Calculations on AlGa2P2Sb (P3m1) (at 1.5 GPa) with PET-MAD-S 1.6 (machine-learned potential) yield a volume per atom of 22.5 Å³/atom. Calculations on α′-InAg3 (Pm-3m) (-0.5% uniaxial strain along [111]) with WC (remark: doubtful: the k-mesh, or the interpolation on it, may be too coarse) yield a volume per atom of 18.0 Å³/atom. When unstrained InAg3 (Pm-3m) is measured, the volume is 17.79 Å³/atom (diffraction). With r2SCAN, we obtain for Mg2SrP2O8 (R-3) a volume per atom of 11.2 Å³/atom. Calculations on WCu2 intermetallic (I4/mmm) with HSEsol yield a volume per atom of 12.8 Å³/atom. Calculations on the sodium lead thallium bromide NaPbTlBr6 (P312) with PBEsol yield a volume per atom of 33.5 Å³/atom. With HSE06+D3(BJ), we obtain for InSiTe2S (C2) (at 1 GPa) a volume per atom of 25.7 Å³/atom. With r2SCAN, we obtain for the magnesium hafnium titanium oxide Mg2HfTiO6 (R3) a volume per atom of 10.8 Å³/atom. Calculations on ZnSrAsI (R-3m) with vdW-DF3-opt1 yield a volume per atom of 29.0 Å³/atom. Calculations on Na3KN4Cl2 (Cm) with LDA yield a volume per atom of 16.9 Å³/atom. Calculations on vanadium pentafluoride (Cc) with LDA yield a volume per atom of 12.0 Å³/atom. Experimentally, VF5 (Pnma) has a volume of 14.16 Å³/atom (diffraction). Calculations on AlNb2C MAX phase with TM yield a volume per atom of 14.4 Å³/atom. With r2SCAN, we obtain for the tantalum titanium carbide TaTi3C4 (Cmmm) a volume per atom of 10.4 Å³/atom. With r2SCAN, we obtain for the scandium nickel arsenide Sc2NiAs (Amm2) (-3% biaxial strain in the (001) plane) a volume per atom of 17.0 Å³/atom. With HSE06, we obtain for HgCd2S2Te (P3m1) a volume per atom of 28.7 Å³/atom. Calculations on the indium gallium antimonide In2GaSb3 (P3m1) with PBEsol yield a volume per atom of 32.6 Å³/atom. Calculations on the titanium indium nitride TiIn3N4 (Pm) with r2SCAN yield a volume per atom of 15.0 Å³/atom. With LDA, we obtain for HfCuGaAl intermetallic (Pmmm) a volume per atom of 15.1 Å³/atom. With HSE06, we obtain for the lithium magnesium thorium telluride Li2MgThTe4 (P2/m) a volume per atom of 28.4 Å³/atom. With LDA, we obtain for nickel monosilicide (P4/nmm) a volume per atom of 11.1 Å³/atom. Experiment gives NiSi (Pnma) a volume of 12.09 Å³/atom (diffraction). With PBEsol, we obtain for the lead mercury zinc telluride PbHg2ZnTe4 (Pmm2) a volume per atom of 35.2 Å³/atom. Calculations on Rb2RuBr6 (Fm-3m) with OFR2 yield a volume per atom of 30.1 Å³/atom. Calculations on CdZnTe2 (Pmm2) (+2% biaxial strain in the (001) plane) with LDA yield a volume per atom of 30.8 Å³/atom. With PBEsol+U+D4, we obtain for MgBaOS (P6_3mc) a volume per atom of 21.7 Å³/atom. With r²SCAN+D3(BJ)-ATM, we obtain for TaRb3Te2Po2 (Fmm2) a volume per atom of 43.7 Å³/atom.